As measured, unstrained SiO2 (C2221) has a volume of 15.08 Å³/atom (diffraction). According to PBEsol, orthorhombic tridymite (SiO₂) [C222₁, No. 20] (-0.75% strain applied along the [100] axis) has an atomic volume of 15.2 Å^3/atom. When unstrained NiSb (P63/mmc) is measured, the volume is 17.28 Å³/atom (diffraction). According to r²SCAN, breithauptite (NiSb) [P6₃/mmc, No. 194] ((0001) biaxial strain, ε = +1%) has an atomic volume of 17.3 Å^3/atom. At the rev-vdW-DF2 level, Sn2AsI [Pmc21] shows an atomic volume of 31.7 Å^3/atom. According to PBE, La5Pb3 [P63/mcm] has an atomic volume of 35.5 Å^3/atom. According to MACE-MPA-0 (machine-learned potential), LiNbNCl [P-6m2] has an atomic volume of 12.8 Å^3/atom. According to SevenNet-0 (machine-learned potential), CoFeF₄ [Cmmm, No. 65] (-1.6% strain applied along the [010] axis) has an atomic volume of 12.5 Å^3/atom. As measured, unstrained NiNa5SO2 (P4/mmm) has a volume of 18.99 Å³/atom (diffraction). At the PBEsol level, NiNa₅SO₂ [P4/mmm, No. 123] ((100) biaxial strain, ε = +1%) shows an atomic volume of 18.7 Å^3/atom. At the r²SCAN level, SnHf₂GeO₈ [Cm, No. 8] shows an atomic volume of 13.5 Å^3/atom.